{"compound": "ilmenite-type LiNbO3", "space_group": "R-3", "system": "(0001) surface, 4.7 Å film", "method": "DFT-PBE", "electron affinity (EA) [eV]": 2.72, "lab value": "LiNbO3 (R3c): electron affinity 1.5 eV"}
{"compound": "WMo₂S₆", "space_group": "Cm", "method": "PBE+D3(BJ)", "hole conductivity effective mass (directional harmonic mean) [m_0]": 0.748}
{"compound": "rutile vanadium dioxide", "method": "DFT (LDA)", "formation energy [eV per atom]": -2.77, "lab value": "formation enthalpy -713 kJ/mol (tetragonal)"}
{"compound": "Ga₂NAs", "space_group": "P3m1", "method": "DFT-PBEsol", "formation energy [eV per atom]": -0.11}
{"compound": "Ti₂N₂O", "space_group": "Cmc2₁", "method": "PBE+U", "remark": "doubtful", "hole conductivity effective mass (directional harmonic mean) [m_0]": 2.083}
{"compound": "ordered W₀.₅Mo₀.₅Se₂", "space_group": "Pmmn", "system": "ultrathin sheet, 2 monolayers", "method": "r2SCAN+rVV10", "electron affinity (EA) [eV]": 3.94}
{"compound": "CuAu-ordered In₀.₅Ga₀.₅P", "space_group": "P-4m2", "method": "GFN1-xTB (tight binding)", "energy relative to the composition-weighted average of InP and GaP in their F-43m forms [meV atom⁻¹]": -126.9}
{"compound": "NbW2ReS8", "space_group": "Pmm2", "system": "Ta substituting for W (site 2 of 2), 1 in 4", "method": "rev-vdW-DF2", "substitutional energy [eV]": -0.63}
{"compound": "CdPTe₃", "space_group": "C2/m", "method": "PBE+D3(BJ)", "average nearest-neighbor distance around P (CN = 4) [Å]": 2.411}
{"compound": "NbWTe₄", "space_group": "P-6m2", "method": "rev-vdW-DF2", "near-Fermi-level density of states (DOS, window half-width ≈ 0.4 eV) [states/eV per atom]": 0.474}
{"compound": "Pd₅CdAs", "space_group": "P4/mmm", "method": "DFT-r2SCAN", "unit-cell edge length a [Å]": 4.014, "c-axis lattice parameter [Å]": 7.041, "lab value": "a = 3.976, c = 6.987 Å (powder XRD)"}
{"compound": "CrSiTe3", "space_group": "R-3", "system": "sheet, 2 layers", "method": "PBE+D3(BJ)", "ionization energy [eV]": 4.90}